Calculated properties

Experimentally, Si (Fd-3m) has a smallest direct gap of 3.4 eV (diamond, approximate).
Q: What does B3LYP give for Si?
A: The calculated smallest direct gap is 3.886 eV.

Task: estimate the PBEsol result for GaIn3N3As (space group Pm, monoclinic) (-2.4% uniaxial deformation along [100]).
Answer: density of states within about 0.2 eV of the Fermi level 0.114 states/eV per atom, energy relative to the unstrained cell 5.401 meV/atom and uniaxial stress, positive in tension -4.090 GPa

Task: estimate the PBE result for FePb2SbO6 (space group P4/mmm) (at 4 GPa).
Answer: lattice constant a 5.680 Å, lattice constant c 3.988 Å, density 8.879 g/cm³, mean distance to the nearest neighbour 2.154 Å and mean distance from the Fe site to its 6 nearest neighbours 2.023 Å

Q: What does PBEsol give for RbAgF3 (space group Pm-3m) (+1% uniaxial strain along [111], other dimensions held)?
A: The density of states within about 0.2 eV of the Fermi level is 0.276 states/eV per atom, the energy relative to the unstrained cell is 0.123 meV/atom and the uniaxial stress, positive in tension is 0.863 GPa.

Task: estimate the PBE result for NiCuFe6 (space group P4/mmm, tetragonal).
Answer: magnetic moment 2.00 μB per atom

Task: estimate the LDA result for Ge4SSe3 (space group P4/mmm) (remark: without LO-TO splitting).
Answer: highest zone-center phonon 199 cm⁻¹

Task: estimate the revPBE result for trilayer nickelate Ni3La4O8 (+1% (001) biaxial strain) (remark: doubtful).
Answer: density of states within about 0.4 eV of the Fermi level 0.307 states/eV per atom

Measurements on unstrained ZnS (F-43m) find a volume of 19.78 Å³/atom (diffraction).
Q: What does PBE+D3(BJ) give for zinc blende ZnS (space group F-43m, cubic) (+0.75% uniaxial deformation along [111])?
A: The volume is 19.4 Å³ per atom.